DFT results

WCoCu [I4mm] / DFT (PBEsol) (remark: doubtful: two programs disagree under PBEsol) / extinction coefficient κ (λ = 589 nm) 3.164 / extinction coefficient κ (λ = 193 nm) 2.293
In<sub>3</sub>PAs<sub>2</sub> [I-4m2] / r2SCAN meta-GGA / electron band mass 0.03 mₑ
Pt<sub>2</sub>CuZn [Pmmm] / DFT (PBEsol) (remark: without LO-TO splitting) / highest phonon wavenumber at q = 0 (without LO–TO splitting) 226 cm⁻¹
Rb<sub>2</sub>KNb<sub>3</sub>O<sub>9</sub> [P3m1], at 12 GPa / HSE06 hybrid DFT / volume 12.3 Å3/atom
SrHfSn<sub>2</sub>O<sub>6</sub> [F-43m] / r2SCAN+rVV10 (remark: doubtful) / reciprocal of the direction-averaged inverse hole effective mass 1.017 mₑ
Nb3Ni4 [I4/mmm], on the lattice of Nb3Pt4 / r2SCAN meta-GGA / average DOS within approximately ±0.2 eV of the Fermi level 0.674 states/eV per atom
PdAg [Pmmn] / rev-vdW-DF2 (remark: doubtful: the average over energy may be far from the value at the Fermi level itself, and can even change the other way) / average DOS within approximately ±0.2 eV of the Fermi level 0.639 states/eV per atom
ErZrCo2 [Amm2] / MACE-MPA-0 (machine-learned potential) / bulk modulus 99 GPa
Al<sub>3</sub>As<sub>2</sub>Sb [Immm] / MACE-MPA-0 (machine-learned potential) / volume 20.1 Å3/atom
V<sub>2</sub>Pt<sub>3</sub>S<sub>3</sub>Se<sub>7</sub> [P3m1] / r2SCAN+D3(BJ) / ΔH<sub>f</sub> -0.61 eV atom⁻¹
rock-salt zinc(II) oxide, +0.75% uniaxial strain along [001] / DFT (PBEsol) / volume 9.7 Å3/atom; vs experiment: unstrained ZnO (P63mc): volume 11.90 Å³/atom (293 K, diffraction)
Cu<sub>3</sub>SbS<sub>4</sub> [P-43m], -3% biaxial strain in the (110) plane / SevenNet-l3i5 (machine-learned potential) / energy relative to the unstrained structure 6.080 meV per atom / average in-plane stress (tensile positive) -1.593 GPa
β-manganese(II) pyrovanadate [C2/m], -2.4% biaxial strain in the (001) plane, other dimensions held / GAM (remark: without LO-TO splitting) / highest phonon wavenumber at q = 0 (without LO–TO splitting) 845 cm⁻¹
Fe<sub>7</sub>Ge [Fm-3m], on the lattice of Ni7Ge / SCAN+rVV10 / net magnetization 2.21 μB/atom
Zr<sub>3</sub>B<sub>2</sub> [P4/mbm] / r2SCAN+SOC / average DOS within approximately ±0.2 eV of the Fermi level 1.000 states/eV per atom
Ti<sub>2</sub>FePtNi<sub>4</sub>Pd<sub>4</sub> [P1] / DFT (PBEsol) / D<sub>calc</sub> 10.69 g cm⁻³ / nearest-neighbor distance averaged over all atoms 2.562 Å / lattice parameter a 5.291 Å / b-axis length 5.304 Å / cell parameter along the c axis 6.421 Å / average nearest-neighbor distance at the 12-coordinate Ti site 2.648 Å
LiNbO3-type MgTiO3 [R3c], +2% biaxial strain in the (0001) plane / HSE06+BSE / E<sub>b</sub> (lowest direct exciton) 0.889 eV / optical gap (lowest bright exciton) 4.455 eV / refractive index n at 589 nm with electron-hole interaction 2.280; vs experiment: unstrained MgTiO3 (geikielite (hexagonal), R-3): refractive index 2.19 (mean index)
TiFe<sub>2</sub>Cd [P4/mmm] / DFT (PBEsol) (remark: doubtful) / average DOS within approximately ±0.2 eV of the Fermi level 0.710 states/eV per atom / average Fermi velocity 2.121 10⁵ m/s / degree of spin polarisation around E<sub>F</sub> -82.28 % / G<sub>VRH</sub> 71.68 GPa / E<sub>Hill</sub> 187.3 GPa / single-crystal elastic constant C11 248.6 GPa
FeSbSe [P2<sub>1</sub>/c], +1.2% biaxial strain in the (001) plane / r2SCAN meta-GGA / calculated band gap 0.69 eV
Au<sub>4</sub>CuAg<sub>4</sub> [I-42m] / DFT (PBEsol) / ΔH<sub>f</sub> 0.10 eV atom⁻¹
Mo<sub>2</sub>RhCo<sub>5</sub> [Amm2] / HSE06 hybrid DFT (remark: doubtful: it includes the strain energy of another functional's geometry) / ΔH<sub>f</sub> 0.15 eV atom⁻¹
C4H9N7 [P21/m], at 4 GPa / r2SCAN+D3(BJ) (remark: doubtful) / reciprocal of the direction-averaged inverse hole effective mass 6.684 mₑ
Co<sub>2</sub>Ge<sub>3</sub> [C2/c] / PET-OMat-S (machine-learned potential) / volume 15.1 Å3/atom
wurtzite cadmium(II) selenide, +2.25% shear strain between [11-20] and [0001] / CHGNet 0.3.0 (machine-learned potential) / energy relative to the unstrained structure 0.342 meV per atom / shear stress component 0.214 GPa